Compound, Symmetry, System, experiment, Functional, Remark, Result
Ag2 Pb1 S4 Sr1, "I-42m, No. 121", -, -, DFT (r2SCAN), -, a-axis length 6.978 Å; unit cell dimension c 7.803 Å; density 5.584 g/cc; average nearest-neighbor distance 2.608 Å; distance from sulfur to the closest atom in its first coordination shell 2.486 Å; maximum first-shell S–neighbour separation r_max 2.486 Å
Rh3 Y2 Zn1, "R-3m, No. 166", -, -, MN15-L, -, N(E) within ~0.2 eV of E_F 0.524 states/eV per atom
D019 Fe₃Ga, -, -, -, r2SCAN+SOC, -, net spin moment 1.79 μ_B/atom
Zn2GeO4, I-42m, on the lattice of Zn2SiO4, unstrained Zn2GeO4 (R-3): band gap 4.68 eV, hybrid DFT (HSE06), -, calculated smallest valence-to-conduction band gap at the same k-point 4.113 eV
As1 Cu1 K2, "Cmcm, No. 63", -, -, hybrid DFT (HSE06), -, formation energy -0.43 eV per atom
Bi1 Nb1 Ta4, "Amm2, No. 38", -, -, DFT-LDA, doubtful: it includes the strain energy of another functional's geometry, mixing energy relative to Nb₅Bi and Ta₅Bi in the Cmmm structure 5.310 meV per atom
Bi2 Cs1 In5, "P3m1, No. 156", with the lattice vectors of CsNa₅Bi₂, -, HSE03, -, N(E) within ~0.2 eV of E_F 0.564 states/eV per atom
antiperovskite Na₃TeH, -, -, -, PET-MAD-S 1.6 (machine-learned potential), -, average volume per atom 20.8 Å³ per atom
Cl1 I4 K5, "Immm, No. 71", -, -, DFT-LDA, doubtful: it includes the strain energy of another functional's geometry, formation energy -1.81 eV per atom
Mg2 Se1 Te1, "P3m1, No. 156", -, -, mBEEF, -, average volume per atom 29.8 Å³ per atom
Ag1 Al1 S2, "P3m1, No. 156", "(10-10) biaxial strain, ε = +1%", -, DFT (PBEsol), -, energy difference ΔE with respect to the unstrained lattice 1.895 meV per atom; average of the two in-plane principal stresses (tension taken as positive) 1.747 GPa
As2 Ga6 P1 Sb3, "P3m1, No. 156", -, -, DFT (PBEsol), -, G_H 34.76 GPa; Young's modulus (Voigt–Reuss–Hill average) 87.35 GPa; stiffness matrix element C11 109.2 GPa; stiffness matrix element C12 38.06 GPa; stiffness matrix element C13 29.93 GPa; stiffness matrix element C33 123.9 GPa
MoCu2Ag, P4/mmm, on the lattice of MoPt2Ag, -, DFT (PBEsol), -, ρλ product along [001] 19.47 10⁻¹⁶ Ω m²
beta′-ZnCu, -, -, "a = 2.94 Å (β', B2, phase below 450 °C), density 8.32 g/cm³ (zhanghengite, calculated from X-ray cell)", DFT (r2SCAN), -, a-axis length 2.918 Å; density 8.613 g/cc; average nearest-neighbor distance 2.527 Å; average distance from Zn to its 8 nearest neighbors 2.527 Å
OsCu5, Cmmm, -, -, MACE-MPA-0 (machine-learned potential), -, average volume per atom 12.4 Å³ per atom
ThCr2Si2-type SrCo2Si2, I4/mmm, -, -, DFT (r2SCAN), -, formation energy -0.47 eV per atom
Al1 In1 P2, "P-4m2, No. 115", under an applied pressure of 2 GPa, -, DFT (r2SCAN), -, average volume per atom 22.5 Å³ per atom
Al1 C1 N1 Si1, "P3m1, No. 156", -, -, DD-RSH-CAM, -, calculated smallest valence-to-conduction band gap at the same k-point 5.707 eV
Mg2TiTaN4, P2/m, -, -, vdW-DF-cx, -, N(E) within ~0.2 eV of E_F 0.246 states/eV per atom
Br6 Cs1 Ge1 Sc1, "P312, No. 149", "[11-20], [0001] shear strain component = +3%", -, hybrid DFT (HSE06), -, calculated smallest valence-to-conduction band gap at the same k-point 3.919 eV
Cu2 Rb1 S4 V1, "Ama2, No. 40", "[100], [010] shear strain component = +2.25%", -, MACE-MPA-0 (machine-learned potential), -, min. optical phonon freq. at Γ (imag. as negative) 37.95 cm⁻¹
Li1 Mg1 O4 V1, "Cmcm, No. 63", under an applied pressure of 5 GPa, "Li1 Mg1 O4 V1 (Cmcm) at ambient pressure: volume 10.80 Å³/atom (293 K, diffraction)", LDA+U, -, average volume per atom 10.0 Å³ per atom
Bi1 Cs1 O2, "C2/c, No. 15", -, -, r2SCAN+D3(BJ), -, total (electronic + ionic) dielectric constant 11.4
Mo1 S2 Se6 W3, "P3m1, No. 156", "(0001) biaxial strain, ε = +0.75%", -, GFN1-xTB (tight binding), doubtful: it relaxed to a cell whose proportions differ from the given one's by over 8%, average volume per atom 18.7 Å³ per atom
Co2 La1 Si2 Zr1, "P-3m1, No. 164", -, -, DFT (r2SCAN), -, density 6.324 g/cc; average nearest-neighbor distance 2.588 Å; a-axis length 4.148 Å; unit cell dimension c 7.121 Å; Si-site bond length averaged over the 4 nearest neighbours 2.458 Å
Nb1 Ni1, "P4/mmm, No. 123", -, -, HISS, -, N(E) within ~0.2 eV of E_F 0.629 states/eV per atom; avg. Fermi velocity v_F 6.216 10⁵ m/s; stiffness matrix element C11 295.5 GPa; stiffness matrix element C12 190.1 GPa; stiffness matrix element C13 153.0 GPa; stiffness matrix element C33 337.3 GPa
BaPdZn2Ga, Imm2, at 2 GPa, -, DFT (PBEsol), -, average volume per atom 20.2 Å³ per atom
Ag1 Ca1 Cu2 Zn2, "P-3m1, No. 164", -, -, DFT (r2SCAN), -, formation energy -0.12 eV per atom
Cd1 Hg1 Se3 Te1 Zn2, "Cm, No. 8", -, -, DFT (PBEsol), doubtful: the gap is so narrow that the bands may be inverted, reciprocal of the direction-averaged inverse hole effective mass 0.078 m_0
Co1 Fe1 Ge2 Sc1, "I-4m2, No. 119", "(001) biaxial strain, ε = -2.25%", -, DFT-LDA, without LO-TO splitting, top zone-centre optical mode 359 cm⁻¹
ZrNbF6, Fm-3m, -, -, WC, "doubtful: a missing or small moment may come from starting with too little spin, or none", N(E) within ~0.2 eV of E_F 1.050 states/eV per atom
Rh3 Sn1, "Pm-3m, No. 221", -, -, DFT (r2SCAN), -, average volume per atom 15.1 Å³ per atom